First-principles data

formula & space group & system & theory & remark & result & measured \\
\hline
Co$_{7}$Zr & P-6m2 & - & EAM (force field) & - & bulk modulus 177 GPa & - \\
CoCuRuTi$_{3}$ & I4/mmm & biaxially strained by +0.75% in the (001) plane & r²SCAN & - & net moment 0.07 μB per atom & - \\
Cs$_{2}$I$_{6}$LiLu & P4/mmm & P4/mmm chemical order, 67% hetero-pairs & r²SCAN & - & volume 42.9 Å³ per atom & - \\
ordered K$_{0.5}$Li$_{1.5}$S & R-3m & - & HSE06 & - & theoretical smallest direct gap 4.477 eV & - \\
C$_{14}$H$_{10}$N$_{2}$ & P2$_{1}$/c & under 0.5 GPa & r2SCAN+D3(BJ) & doubtful: the cell may not be fully relaxed; without LO-TO splitting & top optical phonon 3575 cm⁻¹ & - \\
B$_{3}$Re & R-3m & - & r²SCAN & - & bulk modulus 292 GPa & - \\
C$_{12}$H$_{12}$N$_{2}$Te$_{2}$ & P-1 & under 6 GPa & r2SCAN+D3(BJ)-ATM & doubtful: the cell isn't fully relaxed & volume 9.0 Å³ per atom & C12H12N2Te2 (P-1) at ambient pressure: volume 11.63 Å³/atom (93 K, diffraction) \\
Al$_{2}$Ni$_{3}$PdTi$_{2}$ & P3m1 & -1% uniaxial deformation along [1-100] & EAM (force field) & - & energy relative to the unstrained cell 0.199 meV/atom; uniaxial stress, positive in tension -0.411 GPa & - \\